| Compound | Space group | System | Theory | Theoretical E_g [eV] | measured |
|---|---|---|---|---|---|
| scandium cobalt carbide (ScCo3C) | No. 221 | - | MS2 | 0.0 | - |
| Be4CdZn3Te8 | P3m1 | - | HLE16 | 2.2 | - |
| ordered Cd0.6Zn0.4S | No. 119 | - | HSE03+SOC | 2.2 | - |
| aluminum tin selenide (Al2SnSe) | No. 122 | - | rVV10 | 0.8 | - |
| ordered In0.25Ga0.75As | No. 6 | - | HSE | 0.8 | In0.25Ga0.75As (alloy, F-43m): band gap = 1.18 eV (film, strained on GaAs, optical measurement) |
| indium tin iodide (In2SnI4) | No. 12 | at 1 GPa | r²SCANh+SOC | 1.3 | - |
| Sr2HgO2Cl2 | No. 12 | -0.5% biaxial strain in the (001) plane | B3PW91 | 5.3 | - |
| Mg-Cu compound MgCu5 | No. 65 | - | r²SCAN | 0.0 | - |
| PbSi3Ge4 | No. 160 | - | HSE | 0.0 | - |
| Ti-Ru-Ni-Al compound TiRu2NiAl2 | No. 65 | - | HSE | 0.0 | - |
| Y-Sc-Cu compound Y3ScCu4 | No. 123 | on the lattice of Y3ScIr4 | DFT-LDA | 0.0 | - |
| In3B2As5 | No. 119 | - | GGA-PBEsol | 0.0 | - |
| W-Co-Rh compound W2CoRh | No. 25 | - | HSE | 0.0 | - |
| MoNi2Al | P4/mmm | +1.5% shear strain between [110] and [001] | r²SCAN | 0.0 | - |
| BaGeS2 | No. 6 | - | r²SCAN+SOC | 1.3 | - |
| TiMo3Se2Te6 | No. 156 | +2% uniaxial strain along [1-100] | optB88-vdW | 0.0 | - |
| strontium tin selenide (SrSn2Se3) | No. 71 | - | HSE | 1.0 | - |
| LiAgHgSiSe3Te | No. 1 | - | GW (G0W0@HSE06) | 1.7 | - |
| ZrTiO4Br4 | C2 | - | HSE06+D3(BJ) | 3.3 | - |
| ordered Ge0.1Si0.9 | No. 160 | - | HSEsol | 1.0 | - |
| tantalum cobalt sulfide (TaCo3S4) | No. 215 | on the lattice of VCo3S4 | PBEsol+SOC | 0.0 | - |
| Ga7As5Sb2 | No. 119 | on the lattice of Al7As5Sb2 | HSE | 0.8 | - |
| Pb3Sn2Se4Te | No. 160 | - | r²SCAN | 0.3 | - |
| zircon-type ScVO4 | I41/amd | - | r²SCAN+D3(BJ)-ATM | 3.0 | optical gap = 3.49 eV (77 K, lowest band of the luminescence excitation spectrum) |
| MgCu2SiSe4 | No. 31 | +2.4% uniaxial strain along [010], other dimensions held | DFT-LDA | 0.7 | - |
| V-Mn compound VMn3 | No. 221 | - | HSEsol | 0.0 | - |
| TiMoSiGe | No. 25 | - | r²SCAN | 0.0 | - |
| Ba5SeS3Te | Cm | - | RS-DDH | 3.2 | - |
| ZrSi2CGe2 | No. 44 | - | HSE | 0.0 | - |
| Au-Cu-Co-Sn compound AuCuCoSn | No. 156 | at 5 GPa | HSEsol | 0.0 | - |
| zinc-blende gallium(III) arsenide | - | +2.4% uniaxial strain along [111] | MS2 | 0.6 | unstrained GaAs (cubic, F-43m): band gap = 1.35 eV |
| ordered CaI0.5Cl1.5 | No. 8 | - | HSE06+D3(BJ) | 5.3 | - |